In₂GaSb₃ (P3m1) by SevenNet-l3i5 (machine-learned potential) → shear modulus (Hill average) 13.73 GPa, Young's modulus (Hill average) 36.40 GPa, elastic constant C11 56.63 GPa, elastic constant C12 26.95 GPa, elastic constant C13 22.83 GPa, elastic constant C33 54.15 GPa
TlGaSb₂ (P-4m2) by r2SCAN meta-GGA → shear modulus (Hill average) 21.95 GPa, Young's modulus (Hill average) 56.29 GPa, elastic constant C11 75.55 GPa, elastic constant C12 20.41 GPa, elastic constant C13 32.27 GPa, elastic constant C33 66.83 GPa
stannite Cu₂ZnSnS₄ by DFT (PBEsol) → shear modulus (Hill average) 30.81 GPa, Young's modulus (Hill average) 81.89 GPa, elastic constant C11 104.0 GPa, elastic constant C12 68.75 GPa, elastic constant C13 66.81 GPa, elastic constant C33 105.6 GPa
MnPtS₂ (C2/m) by PET-OMat-S (machine-learned potential) → shear modulus (Hill average) 19.97 GPa, Young's modulus (Hill average) 55.09 GPa, highest zone-centre vibration of the computed cell 360.9 cm⁻¹, Poisson's ratio (Hill average) 0.379, longitudinal speed of sound in a polycrystal 3.774 km/s, transverse speed of sound in a polycrystal 1.665 km/s
BiSbS3 (R3m) by DFT-LDA → shear modulus (Hill average) 32.22 GPa, Young's modulus (Hill average) 79.84 GPa, elastic constant C11 111.8 GPa, elastic constant C12 31.27 GPa, elastic constant C13 32.86 GPa, elastic constant C33 60.19 GPa
In₄PAs₂Sb (Amm2) by PET-OMat-S (machine-learned potential) → shear modulus (Hill average) 23.45 GPa, Young's modulus (Hill average) 60.07 GPa
HgCd₅Se₅Te (Cm) by PET-MAD-S 1.6 (machine-learned potential) → shear modulus (Hill average) 14.43 GPa, Young's modulus (Hill average) 39.12 GPa, Poisson's ratio (Hill average) 0.356, longitudinal speed of sound in a polycrystal 3.298 km/s, transverse speed of sound in a polycrystal 1.561 km/s, elastic Debye temperature 168.2 K
HfZrNb₂N₄ (Pmm2) by PET-MAD-S 1.6 (machine-learned potential) → shear modulus (Hill average) 177.8 GPa, Young's modulus (Hill average) 427.8 GPa, Poisson's ratio (Hill average) 0.203, longitudinal speed of sound in a polycrystal 7.090 km/s, transverse speed of sound in a polycrystal 4.329 km/s, elastic Debye temperature 636.3 K
rock-salt HfN, P = 10 GPa by CHGNet 0.3.0 (machine-learned potential) → shear modulus (Hill average) 50.21 GPa, Young's modulus (Hill average) 141.4 GPa, elastic constant C11 376.0 GPa, elastic constant C12 199.3 GPa, elastic constant C44 33.74 GPa, Poisson's ratio (Hill average) 0.409 [expt.: HfN (Fm-3m) at ambient pressure: C11 = 679 GPa (295 K, neutron scattering), C12 = 119 GPa (295 K, neutron scattering), C44 = 150 GPa (295 K, neutron scattering); HfN (NaCl type, Fm-3m) at ambient pressure: Young's modulus = 464 GPa; HfN (cubic, Fm-3m) at ambient pressure: shear modulus = 202 GPa, Poisson's ratio = 0.25]
dhcp Al by EAM (force field) → shear modulus (Hill average) 22.82 GPa, Young's modulus (Hill average) 62.12 GPa, elastic constant C11 126.1 GPa, elastic constant C12 67.80 GPa, elastic constant C13 52.65 GPa, elastic constant C33 88.43 GPa [expt.: Al (face-centered cubic, Fm-3m): Young's modulus = 71 GPa; Al (fcc, Fm-3m): shear modulus = 26.2 GPa]
HfMoN₂ (P-6m2) by MACE-MPA-0 (machine-learned potential) → shear modulus (Hill average) 125.4 GPa, Young's modulus (Hill average) 327.3 GPa, elastic constant C11 432.1 GPa, elastic constant C12 180.4 GPa, elastic constant C13 178.2 GPa, elastic constant C33 611.1 GPa
argutite (GeO₂) by DFT (PBEsol) → shear modulus (Hill average) 132.2 GPa, Young's modulus (Hill average) 332.6 GPa, elastic constant C11 291.0 GPa, elastic constant C12 171.9 GPa, elastic constant C13 167.2 GPa [expt.: shear modulus = 150.8 GPa (rutile structure, 298 K, isotropic average), Young's modulus = 378 GPa (tetragonal), C11 = 337.2 GPa (rutile structure, 298 K), C12 = 188.2 GPa (single crystal, ultrasonics), C13 = 187.4 GPa (rutile structure, 298 K)]
GeSc₂Te₄ (Cmme) by PET-OMAD-S (machine-learned potential) → shear modulus (Hill average) 29.98 GPa, Young's modulus (Hill average) 74.42 GPa, highest zone-centre vibration of the computed cell 238.9 cm⁻¹, energy relative to the I-4m2 order 5.439 meV/atom
Ca₃SnO (Pm-3m), lattice parameters set to Sr₃SnO values by DFT (PBEsol) → shear modulus (Hill average) 29.32 GPa, Young's modulus (Hill average) 62.08 GPa, elastic constant C11 50.97 GPa, elastic constant C12 9.69 GPa, elastic constant C44 37.09 GPa
Co₃Cu₃Al₂ (R-3m) by SevenNet-l3i5 (machine-learned potential) → shear modulus (Hill average) 39.98 GPa, Young's modulus (Hill average) 111.6 GPa, elastic constant C11 299.7 GPa, elastic constant C12 145.6 GPa, elastic constant C13 98.41 GPa, elastic constant C33 316.6 GPa
ordered Ge₀.₂₅Sn₀.₇₅ (P-4m2) by GFN1-xTB (tight binding) → shear modulus (Hill average) 19.10 GPa, Young's modulus (Hill average) 51.98 GPa, elastic constant C11 91.22 GPa, elastic constant C12 43.55 GPa, elastic constant C13 53.24 GPa, elastic constant C33 77.82 GPa
In₄AsN₃ (P-43m) by DFT (PBE) → shear modulus (Hill average) 37.50 GPa, Young's modulus (Hill average) 99.06 GPa, elastic constant C11 124.7 GPa, elastic constant C12 75.97 GPa, elastic constant C44 50.07 GPa, Poisson's ratio (Hill average) 0.321
Ba₂YTaO₆ (Fm-3m) by PET-MAD-S 1.6 (machine-learned potential) → shear modulus (Hill average) 82.85 GPa, Young's modulus (Hill average) 207.5 GPa, elastic constant C11 288.4 GPa, elastic constant C12 65.21 GPa, elastic constant C44 67.77 GPa, Poisson's ratio (Hill average) 0.252
Sc₅YN₆ (C2/m) by PET-MAD-S 1.6 (machine-learned potential) → shear modulus (Hill average) 155.1 GPa, Young's modulus (Hill average) 362.8 GPa, Poisson's ratio (Hill average) 0.170, longitudinal speed of sound in a polycrystal 9.162 km/s, transverse speed of sound in a polycrystal 5.779 km/s, elastic Debye temperature 830.5 K
cubic PbTiO₃ by DFT (PBEsol) → shear modulus (Hill average) 99.17 GPa, Young's modulus (Hill average) 253.7 GPa, elastic constant C11 320.0 GPa, elastic constant C12 127.4 GPa, elastic constant C44 101.1 GPa [expt.: C11 = 234 GPa (cubic paraelectric, 783 K), C44 = 62 GPa (cubic paraelectric, 783 K); PbTiO3 (P4mm): Young's modulus = 81 GPa (298 K)]
zinc-blende CdTe (F-43m) by DFT (PBEsol) → shear modulus (Hill average) 14.16 GPa, Young's modulus (Hill average) 38.12 GPa, elastic constant C11 52.73 GPa, elastic constant C12 35.59 GPa, elastic constant C44 19.82 GPa [expt.: shear modulus = 14 GPa (polycrystal, 298 K), Young's modulus = 38.4 GPa, C11 = 56.2 GPa (zinc blende, 77 K), C12 = 36.5 GPa (single crystal, 293 K, ultrasonic), C44 = 20.18 GPa (zinc blende, 298 K)]
FeIr₃Ni₂Si₃ (P3m1) by MACE-MPA-0 (machine-learned potential) → shear modulus (Hill average) 38.73 GPa, Young's modulus (Hill average) 109.2 GPa, elastic constant C11 281.3 GPa, elastic constant C12 193.1 GPa, elastic constant C13 157.2 GPa, elastic constant C33 250.5 GPa
SiC (R-3m) by MEAM (force field) → shear modulus (Hill average) 178.2 GPa, Young's modulus (Hill average) 378.2 GPa, elastic constant C11 391.3 GPa, elastic constant C12 44.81 GPa, elastic constant C13 -20.06 GPa, elastic constant C33 502.5 GPa [expt.: SiC (hexagonal, P63mc): Young's modulus = 400 GPa (single crystal, whisker); SiC (phase not stated): shear modulus = 187 GPa (ceramic)]
HgAg₆Cl₈ (Fm-3m) by GFN1-xTB (tight binding) → shear modulus (Hill average) 12.49 GPa, Young's modulus (Hill average) 34.71 GPa, elastic constant C11 84.10 GPa, elastic constant C12 36.50 GPa, elastic constant C44 7.87 GPa
RbLaAu₄O₈ (I-4) by MACE-MPA-0 (machine-learned potential) → shear modulus (Hill average) 33.26 GPa, Young's modulus (Hill average) 88.65 GPa, elastic constant C11 116.0 GPa, elastic constant C12 58.05 GPa, elastic constant C13 67.46 GPa, elastic constant C33 209.7 GPa
PtCd₂ (Fm-3m) by PET-OMat-S (machine-learned potential) → shear modulus (Hill average) 11.33 GPa, Young's modulus (Hill average) 32.49 GPa, elastic constant C11 95.42 GPa, elastic constant C12 75.31 GPa, elastic constant C44 12.27 GPa, Poisson's ratio (Hill average) 0.434
ordered ZnS₀.₅Se₀.₅ (P-4m2) by MACE-MPA-0 (machine-learned potential) → shear modulus (Hill average) 28.81 GPa, Young's modulus (Hill average) 74.99 GPa, energy relative to the P3m1 structure -3.40 meV/atom
Ga3PNSb (Cm) by MACE-MPA-0 (machine-learned potential) → shear modulus (Hill average) 29.75 GPa, Young's modulus (Hill average) 76.43 GPa
HfZrGe₂O₈ (Pm) by MACE-MPA-0 (machine-learned potential) → shear modulus (Hill average) 44.23 GPa, Young's modulus (Hill average) 114.3 GPa
face-centered cubic Pd by EAM (force field) → shear modulus (Hill average) 49.38 GPa, Young's modulus (Hill average) 136.6 GPa, elastic constant C11 232.8 GPa, elastic constant C12 175.7 GPa, elastic constant C44 71.30 GPa [expt.: shear modulus = 50 GPa (fcc, 298 K, annealed), Young's modulus = 115 GPa (fcc, 293 K, static), C11 = 234 GPa, C12 = 176.1 GPa (fcc, 0 K), C44 = 70.8 GPa (fcc, single crystal)]
FePtNi₂ (R-3m) by EAM (force field) → shear modulus (Hill average) 51.86 GPa, Young's modulus (Hill average) 140.6 GPa, elastic constant C11 257.1 GPa, elastic constant C12 132.9 GPa, elastic constant C13 102.8 GPa, elastic constant C33 268.9 GPa
zinc-blende Si₀.₅Ge₀.₅, P = 4 GPa by PET-OMat-S (machine-learned potential) → shear modulus (Hill average) 54.09 GPa, Young's modulus (Hill average) 134.8 GPa, elastic constant C11 140.5 GPa, elastic constant C12 62.66 GPa, elastic constant C44 67.42 GPa